YNiAl2 (Cmcm) / HSE06 / computed bandgap 0.00 eV
Al₄Au₃PdY₂ (P4̄m2, #115), iron at the palladium position, 1 of 4 replaced / SOGGA11 / N(E) within ~0.4 eV of EF 0.506 states/eV per atom / spin polarization around the Fermi energy -5.59 % / total spin magnetic moment of the cell 2.066 Bohr magnetons / largest single-site spin moment (m_max) 2.011 Bohr magnetons
Ag₄Au₃ (Immm, #71), (0 1 0)-oriented surface, film 8.2 angstroms in thickness / r2SCAN / E_vac − EF 4.47 eV
CFe₂ (Pbcm, #57), (0 1 0)-oriented surface, film 7.3 angstroms in thickness / HSE06 (remark: doubtful: it includes the strain energy of another functional's geometry) / surface formation energy 2.36 J/m^2
Al₂AsGaSb₂ (P3m1, #156), zinc at the aluminum position (site 1 of 4), 1 of 16 replaced / HSE06 (remark: doubtful: it includes the strain energy of another functional's geometry) / substitution energy 0.98 eV
TaW3Se5Te3 (P3m1) / HSE12s / N(E) within ~0.4 eV of EF 0.196 states/eV per atom
CoScZr₂ (Pnma, #62), (1 0 0)-oriented surface, film 9.2 angstroms in thickness / LDA / N(E) within ~0.2 eV of EF 1.413 states/eV per atom
Fe₂NiPt (I4̄m2, #119) / HSEsol / magnetic moment per atom 1.94 Bohr magnetons per atom
Ge₂N₈Si₃Sn (R3̄m, #166), phosphorus at the nitrogen position (next to 1 Ge and 3 Si), 1 of 16 replaced / GW (G0W0@HSE06) / computed maximum gap around the Fermi energy 2.264 eV / computed energy separation between the highest filled and lowest empty states 2.264 eV
AuInPd₂Sn₂ (P3̄m1, #164), (112̄0)-oriented surface, film 6.8 angstroms in thickness / r2SCAN / computed bandgap 0.00 eV
IrNi₃ (P4/mmm, #123), (1 1 0)-oriented surface, film 11.0 angstroms in thickness / HISS (remark: doubtful: the cells may be in different spin or electronic states, so their differences needn't come from the stated change) / magnetic moment per atom 1.03 Bohr magnetons per atom
Cd₃S₄Se₂Zn₃ (C2, #5), (1 0 0)-oriented surface, film 12.1 angstroms in thickness / r2SCAN / E_vac − E_CBM 4.00 eV
La₂Sb (I4/mmm, #139) / PBEsol / E_form -0.93 eV atom⁻¹ [experiment: formation enthalpy = -293.8 kJ/mol (300 K, direct-reaction isoperibol calorimetry)]
BeHg₃Te₄ (P4̄3m, #215) / MS1 / computed energy separation between the highest filled and lowest empty states 0.181 eV
AuCuPd₆Sn₄ (P3̄m1, #164), (101̄0)-oriented surface, film 11.7 angstroms in thickness / PBEsol / surface formation energy 1.17 J/m^2
Hf₄Se₇Te (P3m1, #156) / r²SCAN+D3(BJ) / a 3.767 Å / c lattice constant 25.13 Å
BPt₂, (101̄1) surface slab, t ≈ 10 Å, outermost Pt atoms replaced with Pd / r2SCAN / E_vac − EF 5.00 eV
Hf2Zr3C5 (C2/m), N substituting for C (next to 4 Hf and 2 Zr), 1 in 15 / HSE06 / N(E) within ~0.4 eV of EF 0.105 states/eV per atom
BaCrO₇P₂ (P1̄, #2), gold at the chromium position, 1 of 4 replaced / r²SCAN+rVV10 / total spin magnetic moment of the cell 11 Bohr magnetons / largest single-site spin moment (m_max) 3.345 Bohr magnetons
Y4InS2 (P21/m), neutral Y vacancy (4-fold site), 28-atom cell, from the pure elements / HSE06 (remark: doubtful: it includes the strain energy of another functional's geometry) / defect formation energy 2.34 eV
As₄CdIn₄Se (R3m, #160), (112̄0)-oriented surface, film 4.3 angstroms in thickness / PBEsol / E_vac − E_CBM 3.66 eV
Ta2WMo8 (C2/m), (001) surface, 13.6 Å film / r²SCAN+SOC / computed bandgap 0.00 eV
Co2NiCu (P3m1), (11-20) surface, 6.2 Å film / HSE06 / magnetic moment per atom 1.23 Bohr magnetons per atom
As₃Mo₂P (P1, #1) / PBEsol / N(E) within ~0.4 eV of EF 0.240 states/eV per atom / mixing enthalpy with respect to Cmc21 MoP₂ and Cmc21 MoAs₂ 18.59 meV/atom